Computed values

Q: What does MACE-MPA-0+D3(BJ) (machine-learned potential) give for rhombohedral SSb$_{2}$SeTe (R3m)?
A: The lowest ω$_{opt}$(Γ) (< 0 if imaginary) is 58.35 cm-1.

Q: What does PW91 give for an isolated sheet of CdCl$_{4}$Mn (+1.2% biaxial strain in its plane)?
A: The ionization potential is 6.80 eV.

Q: What does DFT (PBE) give for tetragonal Pd$_{2}$Sb$_{2}$Sr (I4/mmm) (at 8 GPa)?
A: The computed bandgap is 0.00 eV.
Measurements on Pd2Sb2Sr (I4/mmm) at ambient pressure find a band gap of 0 eV (a metal, no gap).

Q: What does DFT-LDA give for rhombohedral CoNiO$_{2}$ (R-3m) (-0.75% uniaxial strain along [0001])?
A: The total magnetic moment per atom is 0.25 Bohr magnetons per atom.

Q: What does DFT (PBEsol) give for cubic In$_{3}$Pd (Pm-3m)?
A: The c$_{11}$ is 96.65 GPa, the c$_{12}$ is 65.52 GPa and the c$_{44}$ is -6.90 GPa.

Task: estimate the r2SCAN meta-GGA result for orthorhombic Al$_{2}$Ba$_{3}$Si$_{2}$ (Immm) (+0.5% biaxial strain in the (001) plane).
Answer: mean atomic volume 31.8 Å^3/atom
In experiments on unstrained Al2Ba3Si2 (Immm), the volume is 29.86 Å³/atom (diffraction).

Q: What does DFT (PBEsol) give for wurtzite ZnSe (P63mc)?
A: The density is 5.336 g/cm3, the mean nearest-neighbour distance is 2.442 Å, the lattice constant a is 3.982 Å, the lattice parameter c is 6.543 Å and the average Se-site bond length (4 nearest neighbors) is 2.443 Å.
In the lab, it shows a density of 5.26 g/cm³ (wurtzite, 300 K) and a = 3.996, c = 6.53 Å (hexagonal).

Q: What does DFT (PBE) give for AlB2-type yttrium diboride (+1.5% uniaxial strain along [1-100], other dimensions held)?
A: The average DOS within approximately ±0.2 eV of the Fermi level is 0.313 states/eV per atom and the avg. Fermi velocity v$_{F}$ is 6.138 10⁵ m/s.

Task: estimate the MS2 result for ZrMo2N3 (Immm).
Answer: average DOS within approximately ±0.2 eV of the Fermi level 0.477 states/eV per atom

Task: estimate the DFT (PBEsol) result for trigonal Al$_{5}$InSb$_{6}$ (P31m).
Answer: heat of formation -0.11 eV/atom

Q: What does DFT (PBE) give for rhombohedral CNTaTi (R3m)?
A: The density is 10.06 g/cm3, the mean nearest-neighbour distance is 2.170 Å, the lattice constant a is 3.094 Å, the lattice parameter c is 15.22 Å and the average Ta-site bond length (6 nearest neighbors) is 2.204 Å.

Q: What does HSE06 hybrid DFT give for tetragonal O$_{6}$SnSr$_{2}$Ti (I4/m)?
A: The computed minimum direct energy gap is 4.545 eV.

Q: What does PBE+D3(BJ) give for trigonal bismuth chloride (BiCl$_{3}$) (P-31m)?
A: The hole eff. mass (directional harmonic avg.) is 1.321 m₀.

Q: What does DFT (PBE) give for InBAsSb (Pmm2)?
A: The heat of formation is 0.29 eV/atom.

Q: What does SevenNet-l3i5 (machine-learned potential) give for tetragonal Na$_{2}$O$_{5}$Sn$_{2}$ (P4/mmm) (remark: without LO-TO splitting)?
A: The ω$_{max}$(Γ) is 721 cm-1.

Q: What does DFT (PBE) give for cubic AsO$_{6}$Pb$_{2}$Ta (Fm-3m)?
A: The mean atomic volume is 14.1 Å^3/atom.

Task: estimate the r2SCAN meta-GGA result for tetragonal Al$_{4}$Cu$_{15}$ (P4/mmm).
Answer: mean atomic volume 12.3 Å^3/atom

Task: estimate the PET-OMat-S (machine-learned potential) result for perovskite potassium magnesium fluoride (+3% uniaxial strain along [110], other dimensions held).
Answer: strain energy E$_{s}$ 4.346 meV atom⁻¹ and longitudinal stress in uniaxial tension (+) or compression (−) 3.387 GPa

Task: estimate the PET-OMAD-S (machine-learned potential) result for orthorhombic O$_{4}$TaW (Cmmm).
Answer: mean atomic volume 11.3 Å^3/atom

Q: What does MACE-MPA-0 (machine-learned potential) give for rhombohedral Al$_{2}$B$_{6}$Ru (R-3m)?
A: The modulus of rigidity (Hill average) is 48.95 GPa, the VRH-averaged elastic modulus E is 137.3 GPa, the c$_{11}$ is 434.9 GPa, the c$_{12}$ is 241.3 GPa, the c$_{13}$ is 161.6 GPa and the c$_{33}$ is 250.9 GPa.

Q: What does rev-vdW-DF2 give for NiN6H12O4 (C2/m)?
A: The mean atomic volume is 8.1 Å^3/atom.

Q: What does DFT (PBE) give for an isolated sheet of ordered TiSeTe$_{0.25}$S$_{0.75}$ (remark: doubtful)?
A: The work function Φ is 5.25 eV.

Q: What does DFT (PBEsol) give for trigonal Al$_{2}$InN$_{3}$ (P3m1) (-4.5% biaxial strain in the (0001) plane, other dimensions held)?
A: The lowest ω$_{opt}$(Γ) (< 0 if imaginary) is 90.66 cm-1.

Q: What does DFT (PBE) give for tetragonal BrO$_{2}$Sb (P4/mmm)?
A: The density is 4.696 g/cm3, the mean nearest-neighbour distance is 2.141 Å, the lattice constant a is 3.881 Å and the lattice parameter c is 5.485 Å.

Task: estimate the WC result for ZrNbN2 (Imma).
Answer: computed bandgap 0.00 eV

Task: estimate the r2SCAN meta-GGA result for Hf2TaTiO8 (Pmm2) (remark: doubtful: it includes the strain energy of another functional's geometry).
Answer: heat of formation -3.35 eV/atom

Q: What does DFT (PBEsol) give for trigonal Mg$_{3}$SeTe$_{2}$ (P3m1) (-1% biaxial strain in the (0001) plane)?
A: The lattice constant a is 4.387 Å, the lattice parameter c is 10.97 Å, the density is 3.696 g/cm3, the mean nearest-neighbour distance is 2.668 Å, the minimum first-shell coordination distance d$_{min}$ of Mg is 2.569 Å and the longest Mg bond length in the first coordination shell is 2.782 Å.

Q: What does PET-OMat-S (machine-learned potential) give for orthorhombic F$_{2}$GeO$_{4}$V$_{2}$ (Pnma) (-2% biaxial strain in the (100) plane)?
A: The mean atomic volume is 11.8 Å^3/atom.
When unstrained F2GeO4V2 (Pnma) is measured, the volume is 11.33 Å³/atom (diffraction).

Task: estimate the DFT-LDA result for Al2GaAs3 (I-4m2).
Answer: lattice constant a 3.987 Å, lattice parameter c 16.88 Å, density 4.312 g/cm3, mean nearest-neighbour distance 2.438 Å, minimum first-shell coordination distance d$_{min}$ of Al 2.437 Å and longest Al bond length in the first coordination shell 2.441 Å

Q: What does r2SCAN meta-GGA give for rhombohedral ordered AgTa$_{0.5}$Nb$_{0.5}$O$_{3}$ (R3) (remark: doubtful: it includes the strain energy of another functional's geometry)?
A: The heat of formation is -2.15 eV/atom.

Task: estimate the BLYP result for rhombohedral yttrium oxide (Y$_{2}$O$_{3}$) (R-3c) (at 2 GPa).
Answer: computed bandgap 4.70 eV
When Y2O3 (cubic, Ia-3) at ambient pressure is measured, the band gap is 5.6 eV.

Q: What does r²SCAN+D3(BJ) give for CO2 (P6222) (remark: without LO-TO splitting)?
A: The ω$_{max}$(Γ) is 1267 cm-1.
Experimentally, CO2 (alpha-CO2 (cubic), Pa-3) has a highest zone-centre phonon of 2344 cm⁻¹ (film, 65 K, infrared transmission spectroscopy).